When marcasite-type RuP2 [Pnnm] is calculated with r2SCAN+rVV10, the cohesive energy is 5.30 eV per atom.

As measured, MoMnO4 (C2/m) has a = 10.469, b = 9.516, c = 7.143 Å (single crystal, single-crystal X-ray diffraction, on the paper's own axes). When α-MoMnO4 is calculated with r2SCAN+rVV10, the lattice constant a is 10.438 Å, the lattice constant b is 9.420 Å, the lattice constant c is 7.122 Å and the cell angle β is 107.04 degrees.

When orthorhombic Bi3CsSe5 [Pnma] is calculated with B3LYP, the calculated band gap is 1.85 eV.

We ran RPBE on tetragonal Au2LaGe2 [I4/mmm] and found that its volume is 22.0 Å³/atom.

Experiment gives W (Im-3m) a shear modulus of 160.6 GPa (293 K), a Young's modulus of 415 GPa (bcc), a Poisson's ratio of 0.27 (polycrystal, 298 K), a C11 of 501 GPa (cubic, single crystal, 293 K) and a C12 of 199 GPa (single crystal, 298 K). We ran optB86b-vdW on bcc W and found that its isotropic shear modulus is 153 GPa, its isotropic Young's modulus is 396 GPa, its isotropic Poisson's ratio is 0.293, its elastic constant C11 is 536 GPa, its elastic constant C12 is 210 GPa and its elastic constant C13 is 210 GPa.

When rock-salt CoO [Fm-3m] is calculated with PBEsol (remark: in its own antiferromagnetic order), the net magnetic moment is 0.00 μB/atom.

We ran r2SCAN on fcc Pd and found that its spin moment of Pd is 0.44 μB.

As measured, V (Im-3m) has a C44 of 43.76 GPa (bcc, single crystal, 300 K). We ran OFR2 on body-centered cubic V and found that its elastic constant C33 is 279 GPa, its elastic constant C44 is 19.5 GPa and its elastic constant C66 is 19.5 GPa.

In experiments on Sr2YNbO6 (P21/c), the band gap is 3.9 eV (powder, diffuse reflectance). When Sr2YNbO6 [P21/c] is calculated with PBE, the calculated least direct gap is 3.38 eV.

When GdN (Fm-3m) is measured, the ordered moment is 7 μB (film, 79.4 nm, for Gd, SQUID saturation magnetisation). We ran PBE+D3 on cubic GdN [Fm-3m] and found that its spin moment of Gd is 6.86 μB.

In the lab, BaC2 (I4/mmm) shows a = 4.4, c = 7.04 Å (CaC2 type). We ran SCAN on tetragonal BaC2 [I4/mmm] and found that its lattice constant a is 4.367 Å and its lattice constant c is 7.230 Å.

In the lab, CoTi (Pm-3m) shows a formation enthalpy of -82.6 kJ/mol (298 K, direct synthesis calorimetry). When CsCl-type CoTi is calculated with PBEsol, the formation energy is -0.40 eV/atom.

In experiments on WOF4 (C2/m), the formation enthalpy is -1407 kJ/mol (298 K). When triclinic WOF4 [P-1] is calculated with r2SCAN+rVV10, corrected for spin-orbit coupling, the formation energy is -2.78 eV/atom.

When gamma-tungsten oxide (W18O49) is calculated with vdW-DF3-opt2, the spin moment of W is 0.00 μB.

In experiments on AgPdI3O9 (P-1), the volume is 15.61 Å³/atom (173 K, diffraction). When triclinic AgPdI3O9 [P-1] is calculated with LDA, the volume is 14.3 Å³/atom.

We ran HSE06 on cubic BaB6 [Pm-3m] (at the r2SCAN geometry) and found that its calculated band gap is 0.39 eV.

We ran B3LYP on Ag2PdO2 [Immm] (on the r2SCAN structure) and found that its calculated least direct gap is 2.61 eV.

As measured, KF (Fm-3m) has a refractive index of 1.36 (mean index). We ran r2SCAN+D3 on KF [Fm-3m] (remark: of the electrons alone, at long wavelengths) and found that its refractive index is 1.40 and its birefringence is 0.000.

Experiment gives SnMgSrSe4 (Fdd2) a = 21.76, b = 21.858, c = 13.406 Å (293 K, diffraction, on the paper's own axes). We ran PBE on orthorhombic SnMgSrSe4 [Fdd2] and found that its lattice constant a is 22.095 Å, its lattice constant b is 22.320 Å and its lattice constant c is 13.546 Å.

When orthorhombic PbAlO4B [Pnma] (at the r2SCAN geometry) is calculated with RPA (remark: Reuss's bound; only a stand-in for this quantity), the bulk modulus is 78 GPa.

Experiment gives CaTiSiO5 (C2/c) a bulk modulus of 131.4 GPa (titanite structure, A2/a, isothermal, high-pressure phase, fit to data above 3.6 GPa, K' fixed at 4, high-pressure X-ray diffraction). When CaTiSiO5 [C2/c] is calculated with BEEF-vdW, Reuss's bound, as under hydrostatic pressure, the bulk modulus is 116 GPa.

When orthorhombic ZrGeTe4 [Cmc2_1] is calculated with PBEsol, the formation energy is -0.52 eV/atom.

In experiments on Ca4GdO10B3 (Cm), a = 8.105, b = 16.032, c = 3.56 Å (295 K, powder XRD, on the paper's own axes). We ran r2SCAN0 on monoclinic Ca4GdO10B3 [Cm] and found that its lattice constant a is 8.050 Å, its lattice constant b is 15.941 Å, its lattice constant c is 3.545 Å and its cell angle β is 101.35 degrees.

Experimentally, Gd2O3 (Ia-3) has a band gap of 5.2 eV. When C-type Gd2O3 is calculated with B3LYP, the calculated band gap is 5.45 eV.

As measured, ZnTmCsTe3 (Cmcm) has a = 4.347, b = 16.712, c = 11.516 Å (153 K, diffraction, on the paper's own axes). We ran r2SCANh on orthorhombic ZnTmCsTe3 [Cmcm] and found that its lattice constant a is 4.380 Å, its lattice constant b is 17.090 Å and its lattice constant c is 11.586 Å.

We ran PBEsol on orthorhombic NaGe3P3 [Pmc2_1] and found that its formation energy is -0.17 eV/atom.

When VSi2 (P6422) is measured, the longitudinal speed of sound is 8.757 km/s (ultrasonic), the transverse speed of sound is 5.535 km/s (ultrasonic) and the Debye temperature is 665 K (calorimetric, low-temperature specific heat). We ran revTPSS on C40 VSi2 and found that its longitudinal speed of sound is 9.23 km/s, its transverse speed of sound is 5.79 km/s and its Debye temperature is 819 K.

In the lab, AgBr (Fm-3m) shows a bulk modulus of 40.6 GPa (rock salt, 298 K, adiabatic, ultrasonic pulse). We ran r2SCAN+D3 on rock-salt AgBr and found that its bulk modulus is 49 GPa.

Measurements on Zn2Zr (Fd-3m) find a volume of 16.86 Å³/atom (diffraction). When C15 Zn2Zr [Fd-3m] is calculated with HSEsol, the volume is 16.4 Å³/atom.

We ran r2SCAN0 on orthorhombic InBr [Cmcm] (remark: of the electrons alone, at long wavelengths) and found that its refractive index is 2.45 and its birefringence is 0.218.

In experiments on MgMoO4 (C2/m), the formation enthalpy is -329.9 kcal/mol (298 K). When β-MgMoO4 [C2/m] is calculated with PBE, the formation energy is -2.32 eV/atom.

When orthorhombic EuLiPSe4 [Ama2] is calculated with vdW-DF2, the volume is 28.3 Å³/atom.